Within PBEsol+DMFT, CaRh3Ge2 [P6/mmm] (-3% uniaxial strain along [0001]) is found to have a largest lasting moment of a d shell in the paramagnet of 0.000 μB, a largest instantaneous moment of a d shell of 1.119 μB and a mass enhancement of the quasiparticles of 1.070.

Y4GeBiSe2 [Imma] (at 1 GPa) was studied in DFT-r2SCAN, where its density of states within about 0.4 eV of the Fermi level equals 0.266 states/eV per atom.

Y3BiO6 [R-3] was studied in DFT-r2SCAN, where its shear modulus (Hill average) equals 56.12 GPa, its Young's modulus (Hill average) equals 148.7 GPa, its elastic constant C11 equals 219.0 GPa, its elastic constant C12 equals 88.18 GPa and its elastic constant C13 equals 114.5 GPa.

InAlPSb [P21/m] (+2% biaxial strain in the (001) plane) was studied in DFT-r2SCAN, where its density of states within about 0.2 eV of the Fermi level equals 0.291 states/eV per atom and its mean in-plane stress, positive in tension equals 1.423 GPa.

Within GLLB-SC, CdB₂O₄ [No. 87] ([001] axis strained by -3.6%, remaining dimensions unchanged) is found to have a hole mass (harmonic mean over directions) of 1.501 m_e.

Within DFT-HSE06, Hg2MgTe3 [I4/mmm] is found to have a calculated band gap of 0.0 eV.

Within DFT-HSE06, In₃Ir₄Fe [No. 123] (-1.2% isotropic strain within the (001) plane) is found to have a calculated band gap of 0.0 eV.

Cu₄CoPd [No. 47] was studied in SevenNet-l3i5 (machine-learned potential), where its bulk modulus equals 194 GPa.

Within PBEsol+DMFT, Lu3NiAl3Ge2 [P-62m] is found to have a calculated band gap of 0.0 eV.

Within DFT (LDA), CoMo₈ [No. 139] is found to have a calculated band gap of 0.0 eV.

Within r2SCAN+D3(BJ), AlBrI2 [P-1] (at 4 GPa) is found to have a volume of 31 Å³/atom.

Li₉NS₃ [No. 221] was studied in LAK, where its formation energy equals -1.2 eV/atom.

Within vdW-DF, Hg₃PbSSe₃ [No. 156] (-3% isotropic strain within the (0001) plane) is found to have a volume of 33 Å³/atom.

RhPrSi [No. 129] was studied in PET-OMat-S (machine-learned potential), where its lowest optical phonon at the zone centre (negative if imaginary) equals 102.6 cm⁻¹.

Within GW (G0W0 from r2SCAN), HgSr₂AsSb [No. 36] (+1% biaxial strain in (001), no Poisson relaxation) is found to have a calculated band gap of 0.4 eV.

Mn4BC [P4/mbm] was studied in PET-OMat-S (machine-learned potential), where its volume equals 9 Å³/atom.

Within GW (G0W0 from PBEsol), MoNb₂O₈ [No. 35] (+3% isotropic strain within the (001) plane) is found to have a calculated band gap of 2.4 eV.

Within PET-OMat-S (machine-learned potential), InAg₂CuBa [No. 107] (ε_[001] = +1.5%, uniaxial) is found to have an energy relative to the unstrained cell of 0.287 meV/atom and a uniaxial stress, positive in tension of 0.210 GPa.

Within DFT-PBEsol, Li₂CN₂ [No. 139] (+1% isotropic strain within the (001) plane) is found to have a volume of 12 Å³/atom. As measured, unstrained Li2CN2 (I4/mmm) has a volume of 11.78 Å³/atom (diffraction).

Within Tersoff (force field), 87R-SiC (+1.2% isotropic strain within the (112̄0) plane) is found to have an energy relative to the unstrained cell of 5.089 meV/atom and a mean in-plane stress, positive in tension of 6.591 GPa.

Within DFT-PBEsol, Na₄SO₅ [No. 79] is found to have a lowest optical phonon at the zone centre (negative if imaginary) of 48.09 cm⁻¹, a mean electronic relative permittivity of 2.728, a long-wavelength refractive index (mean over directions) of 1.652 and a birefringence (extraordinary less ordinary index) of -0.107.

Within MACE-MPA-0 (machine-learned potential), HfCdSi₂O₇ [No. 5] is found to have a lowest optical phonon at the zone centre (negative if imaginary) of 17.77 cm⁻¹.

Within SG4, ZrScP₂ [No. 166] (ε_[0001] = -2.4%, uniaxial) is found to have a volume of 18 Å³/atom.

Within r2SCAN+D3(BJ), C₂H₂N₄O₁₂ [No. 14] (+1.2% isotropic strain within the (010) plane) is found to have a volume of 11 Å³/atom. Experimentally, unstrained C2H2N4O12 (P21/c) has a volume of 11.43 Å³/atom (173 K, diffraction).

Within HISS, Al₂Bi₃ScO₉ [No. 12] (constrained to the ScBi₃Fe₂O₉ lattice) is found to have a calculated smallest direct gap of 3.275 eV.

Within DFT-HSE06, Al₃In₄Sb₇ [No. 160] (+1.5% isotropic strain within the (0001) plane) is found to have a calculated smallest direct gap of 0.783 eV, an energy relative to the unstrained cell of 4.783 meV/atom and a mean in-plane stress, positive in tension of 1.520 GPa.

Pd₂PtMn [No. 123] was studied in DFT-PBEsol, where its Poisson's ratio (Hill average) equals 0.322, its longitudinal speed of sound in a polycrystal equals 4.799 km/s, its transverse speed of sound in a polycrystal equals 2.460 km/s and its elastic Debye temperature equals 338.1 K.

Within DFT-r2SCAN, InAl4N2P3 [R3m] (+2% biaxial strain in the (0001) plane) is found to have an energy relative to the unstrained cell of 9.094 meV/atom and a mean in-plane stress, positive in tension of 4.176 GPa.

NiPdScCd [No. 216] was studied in PET-OMat-S (machine-learned potential), where its volume equals 17 Å³/atom.

Ta2TiSiC4 [P3m1] (P3m1 order with 30% unlike pairs) was studied in MACE-MPA-0 (machine-learned potential), where its bulk modulus equals 173 GPa.

Within CHGNet 0.3.0 (machine-learned potential), full-Heusler Fe₂MnSi (-1% isotropic strain within the (001) plane) is found to have an energy relative to the unstrained cell of 0.331 meV/atom and a mean in-plane stress, positive in tension of -0.664 GPa.

GaIn₆Sb₇ [No. 146] was studied in DFT-r2SCAN (remark: without LO-TO splitting), where its highest zone-center phonon equals 198 cm-1.